MgPd5P [#123] was studied in PBEsol, where its lattice parameter a equals 3.887 Å and its lattice constant c equals 6.856 Å.

Experiment gives GdN (Fm-3m) an ordered moment of 7 μB (film, 79.4 nm, for Gd, SQUID saturation magnetisation). Within PBE, rock salt gadolinium mononitride is found to have a largest on-site spin moment of 6.804 μB.

CuNi3 [Pm-3m] was studied in PBEsol, where its volume equals 11 Å3/atom.

Within HSE06@PBE, Y2HfSiO7 [#8] is found to have a calculated E_gap of 6.4 eV.

Zr2SSe3 [#8] was studied in PBE0@PBE, where its calculated E_gap equals 1.9 eV.

the (0001) FeRu3 surface [#194] (10.4 Å thick layer) was studied in PBEsol (remark: doubtful), where its surface formation energy equals 3.1 J/m².

Experimentally, GeO2 (P42/mnm) has a band gap of 4.68 eV (rutile). Within HSE06, rutile GeO2 [P42/mnm] is found to have a calculated largest spacing between adjacent energy levels near the Fermi level of 3.699 eV and a calculated occupied-unoccupied gap of 3.699 eV.

Experiment gives undoped WSe2 (2H, P63/mmc) a band gap of 1.2 eV. Bi substituting for Se in 2H-WSe2 [P63/mmc] (under -0.5% of biaxial strain in the (0001) plane, 1 in 16) was studied in LDA, where its calculated largest spacing between adjacent energy levels near the Fermi level equals 0.712 eV and its calculated occupied-unoccupied gap equals 0.000 eV.

A neutral Hf vacancy in HfSiC2 [#160] (28-atom supercell) was studied in RPBE, where its total magnetization of the cell equals 2 μB and its largest on-site spin moment equals 0.605 μB.

Within LDA, a neutral Se-on-Sn antisite in TiSnS3Se [P3m1] (24-atom cell, from the pure elements) (remark: doubtful: it includes the strain energy of another functional's geometry) is found to have a formation energy E_f of 1.6 eV.

Within PBE, a neutral Sc vacancy (site 2 of 2) in Sc2InAlN4 [#8] (32-atom supercell, elemental reference states) is found to have a formation energy E_f of 8.8 eV.

the (001) WMo2 surface [#69] (13.5 Å thick layer) was studied in LDA (VWN), where its density of states within about 0.2 eV of the Fermi energy equals 0.788 states/eV per atom.

The (11-20) surface of KMo2AgC2 [P-6m2] (7.8 Å film) was studied in PBEsol, where its surface formation energy equals 1.2 J/m².

The (10-10) surface of Mg3Zn2CdO6 [P31m] (5.0 Å film) was studied in PBEsol, where its conduction band minimum below the vacuum level equals 3.9 eV.

Within PET-MAD-S 1.6+D3(BJ) (machine-learned potential), Sb substituting for S (site 2 of 2) in Zr3S2Se4 [R3] (1 in 8) is found to have an energy of substitution of 3.1 eV.

Zn2HfZrO6 [R3] was studied in PBEsol, where its volume equals 12 Å3/atom.

A neutral S vacancy in rock salt neodymium monosulfide (32-atom supercell) was studied in PBEsol, where its density of states within about 0.4 eV of the Fermi energy equals 3.117 states/eV per atom, its spin polarisation near the Fermi level equals 88.19 %, its total magnetization of the cell equals 59.75 μB and its largest on-site spin moment equals 3.392 μB.

Fe at a substitutional site in alpha-tungsten (1 of 32 replaced) was studied in PET-OMat-S (machine-learned potential), where its energy of substitution equals 1.1 eV.

Within r²SCAN, BaFe2PAs [I4mm] is found to have a lattice parameter a of 3.847 Å and a lattice constant c of 12.56 Å.

The (110) surface of WMoGeSi3 [P4mm] (9.1 Å film) was studied in PW91, where its density of states within about 0.2 eV of the Fermi energy equals 0.500 states/eV per atom.

Within LDA, La2Ni2I [#187] is found to have a volume of 24 Å3/atom.

Measurements on Fe0.60Ni0.40 (alloy, Fm-3m) find a shear modulus of 72 GPa (paramagnetic-state modulus). Fe3Ni2 [#12] was studied in EAM (force field), where its Voigt–Reuss–Hill shear modulus equals 86.43 GPa and its Hill Young's modulus E_H equals 228.3 GPa.

A two-dimensional (2D) nanosheet of portlandite (CaH2O2) (number of layers: 3) was studied in r2SCAN+D3(BJ), where its calculated E_gap equals 4.5 eV.

A neutral Li self-interstitial in lithium aluminum disulfide [#156] (36-atom supercell) was studied in PBEsol, where its max. displacement of host atoms equals 0.154 Å.